ordered YSc$_{1.5}$In$_{0.5}$N$_3$ (P2/m), Sc$_{Y}$ (q = 0) center, 24-atom cell by r²SCAN -> mean outward shift of the defect site's first shell of neighbours -0.063 Å, largest shift of a host atom 0.070 Å
BaIn3Bi (I4mm) by HISS -> calculated band gap 0.0 eV
ordered Mg$_{0.25}$Zn$_{0.75}$Rh (R$\bar{3}$m) by GGA-PBEsol (remark: without LO-TO splitting) -> highest zone-center phonon 326 cm⁻¹
Ga$_2$PdY (Cmcm) by r²SCAN -> lattice constant a 4.402 Å, lattice constant b 10.12 Å, lattice constant c 6.584 Å
Mo2S3Te (C2/m), sheet, 1 layer by rVV10 (remark: doubtful) -> ionization energy 5.1 eV
ZnAs$_2$ (P2$_1$/c) by r²SCAN -> lattice constant a 9.262 Å, lattice constant b 7.696 Å, lattice constant c 8.022 Å, β of the conventional cell 102.5 °; vs measured: a = 9.287, b = 7.691, c = 8.01 Å (X-ray diffraction, on the paper's own axes)
Sn$_6$InCu$_3$Au$_2$(10$\bar{1}$0) surface (P$\bar{3}$m1), 3.7 Å film by HSE (remark: doubtful) -> density of states within about 0.2 eV of the Fermi level 0.349 states/eV per atom
SnIn$_3$Zn$_4$Ba$_2$ (P$\bar{4}$m2) by HSE12 -> density of states within about 0.4 eV of the Fermi level 0.329 states/eV per atom
CdCN2 (R-3m) by r²SCAN -> formation energy 0.0 eV per atom
Sn$_2$Au$_2$LaBa(11$\bar{2}$0) surface (P$\bar{3}$m1), 7.2 Å film by GGA-PBEsol -> work function 3.7 eV
AlPd (P2$_1$3), Ir$_{Al}$ center, 1 in 16 by HSE -> density of states within about 0.4 eV of the Fermi level 0.314 states/eV per atom
AuPd$_2$Ca$_4$ (R$\bar{3}$m) by vdW-DF3-opt1 -> density of states within about 0.2 eV of the Fermi level 0.447 states/eV per atom